Computed values

We ran r2SCAN on AlCo$_{2}$Ta$_{2}$ (space group P4/mbm) (+1.5% biaxial strain parallel to (001)) and found that its computed energy band gap is 0.00 eV.
When Al$_{2}$Mg$_{3}$P$_{4}$ (space group C2/c) (P = 3 GPa) is calculated with r2SCAN, the strong-absorption onset (α = 10 μm⁻¹) is 3.118 eV, the power reflection coefficient at 589 nm is 28.25 %, the 589 nm refractive index is 3.269, the imaginary part of the refractive index at 589 nm is 0.003, the 193 nm refractive index is 1.713 and the imaginary part of the refractive index at 193 nm is 2.922.
We ran PET-OMat-S (machine-learned potential) on Al$_{2}$Ni (space group Fm$\bar{3}$m) and found that its Voigt–Reuss–Hill shear modulus is 37.20 GPa, its E$_{Hill}$ is 99.94 GPa, its C$_{11}$ is 154.3 GPa, its C$_{12}$ is 82.34 GPa, its C$_{44}$ is 38.02 GPa and its ν$_{VRH}$ is 0.343.
We ran r2SCAN+D4 on demicheleite-(I) (BiSI) (space group Pnma) and found that its V/N is 31.4 A^3/atom. As measured, it has a volume of 29.62 Å³/atom (diffraction).
We ran r2SCAN on IrAl8 (space group I4/mmm) (at 20 GPa) and found that its computed energy band gap is 0.00 eV.
When BiScO3 (space group R3m) is calculated with r2SCAN, the computed minimum vertical band gap is 1.897 eV.
When Ir$_{3}$ZrY$_{2}$ (space group P4/mmm) (+1% biaxial strain parallel to (001)) is calculated with v2-sregTM (remark: doubtful), the electronic density of states near the Fermi level (within about 0.2 eV) is 0.557 states/eV per atom.
When GaIn$_{3}$N$_{3}$Sb (space group P3m1) (+0.5% strain applied along the [0001] axis) is calculated with rev-vdW-DF2, the computed energy band gap is 0.00 eV.
We ran r2SCAN on Ni$_{2}$Pd$_{2}$CoMn (space group P2/m) (-0.75% strain applied along the [010] axis) and found that its V/N is 12.7 A^3/atom.
We ran r2SCAN+D3(BJ) on Ti2Pt3S3Se7 (space group P3m1) and found that its V/N is 20.9 A^3/atom.
We ran HSE06 on AlPt$_{2}$Mg (space group P4/mmm) and found that its computed energy band gap is 0.00 eV.
When GaAuNb (space group P$\bar{6}$m2) is calculated with PBEsol, the bulk modulus B$_{0}$ is 178 GPa.
When Ni$_{9}$PdCo$_{2}$ (space group P4/mmm) is calculated with AM05 (remark: doubtful: it includes the strain energy of another functional's geometry), the ΔH$_{f}$ is 0.02 eV/atom.
When SbTeSe$_{4}$ (space group C2/c) is calculated with HSE06+D3(BJ), the computed energy band gap is 0.00 eV.
We ran r2SCAN+D3(BJ) on C4H8N3O4As (space group P1) and found that its ΔH$_{f}$ is -0.54 eV/atom.
When AlInB$_{2}$As$_{4}$ (space group I$\bar{4}$2m) is calculated with r2SCAN, the polycrystalline shear wave velocity is 3.428 km s⁻¹ and the Debye characteristic temperature from elastic data is 422.4 K.
We ran PET-MAD-S 1.6 (machine-learned potential) on BaZnCd6 (space group P4/mmm) (+2% biaxial strain in the (110) plane, other dimensions held) and found that its strain energy is 5.975 meV/atom and its average in-plane stress (tensile positive) is 1.753 GPa.
We ran RPA@PBEsol on Co$_{3}$Mo (space group P$\bar{6}$m2) (remark: doubtful: it includes the strain energy of another functional's geometry) and found that its ΔH$_{f}$ is 0.20 eV/atom. Experiment gives Co3Mo (P63/mmc) a formation enthalpy of -21.2 kJ/mol, or -0.05493 eV/atom (298 K, solid-electrolyte emf data).
We ran r2SCAN on barium platinate (space group Cmcm, #63) (remark: doubtful) and found that its electron effective mass is 2.10 m0.
When Sr2InBi5 (space group I4/mmm) (started as Fmmm) is calculated with PET-MAD-S 1.6 (machine-learned potential), the ΔH$_{f}$ is -0.50 eV/atom.
When InRuO$_{4}$ (space group P2$_{1}$/c) is calculated with SOGGA (remark: doubtful: it includes the strain energy of another functional's geometry), the ΔH$_{f}$ is -1.18 eV/atom.
We ran PBEsol on PbHf$_{4}$C$_{2}$Se (space group P$\bar{6}$m2) and found that its ΔH$_{f}$ is -0.98 eV/atom.
We ran PBEsol on Zr$_{4}$Sr$_{3}$BaO$_{12}$ (space group P$\bar{4}$2m) and found that its electron effective mass is 0.67 m0.
When CoAu3In3Sn (space group Pmm2) (spins alternating (010) planes) is calculated with PBEsol, the electronic density of states near the Fermi level (within about 0.4 eV) is 0.562 states/eV per atom, the largest atomic spin magnetic moment is 0.638 μ_B and the relative energy (reference: run with ferromagnetic initial moments) is 3.05 meV per Co atom.
We ran MACE-MPA-0 (machine-learned potential) on ZrWCSi (space group R3m) and found that its wavenumber of the lowest-lying optical phonon at the Brillouin zone centre (negative if imaginary) is 90.40 cm-1.
We ran rSCAN on Bi$_{2}$CuK$_{4}$Rb (space group R$\bar{3}$m) and found that its computed minimum vertical band gap is 0.852 eV.
When C$_{6}$H$_{18}$N$_{8}$O$_{6}$S$_{2}$ (space group P$\bar{1}$) (-1.2% biaxial strain parallel to (001)) is calculated with HSE06+D3, the unit-cell parameter a is 6.914 Å, the b-axis length is 7.077 Å, the c lattice constant is 7.843 Å, the D$_{calc}$ is 1.680 g/cm^3, the average nearest-neighbor distance is 1.108 Å and the minimum first-shell distance around N is 1.010 Å.
We ran r2SCAN on Cs2YbBrCl3 (space group Cmme) and found that its electron effective mass is 0.43 m0.
When CuKRb$_{2}$Cs$_{2}$Sb$_{2}$ (space group R$\bar{3}$m) (-1% biaxial strain parallel to (10$\bar{1}$0)) is calculated with GW (G₀W₀@r2SCAN), the computed minimum vertical band gap is 1.765 eV.
When LiCaLuF6 (space group P3) is calculated with PBEsol, the C$_{33}$ is 169.3 GPa, the C$_{44}$ is 59.33 GPa, the ν$_{VRH}$ is 0.286, the aggregate compressional wave velocity V$_{P}$ is 5.139 km s⁻¹, the polycrystalline shear wave velocity is 2.815 km s⁻¹ and the Debye characteristic temperature from elastic data is 418.9 K.
When CaNb2Se6 (space group C2/m) is calculated with MS-B86bl, the electron effective mass is 1.17 m0.
When TaBa$_{2}$O$_{4}$ (space group I4/mmm) (+1.6% axial strain along [001] at fixed cross-section) is calculated with HSE12s, the electronic density of states near the Fermi level (within about 0.2 eV) is 0.258 states/eV per atom, the strain energy is 2.484 meV/atom and the longitudinal stress in uniaxial tension (+) or compression (−) is 3.088 GPa.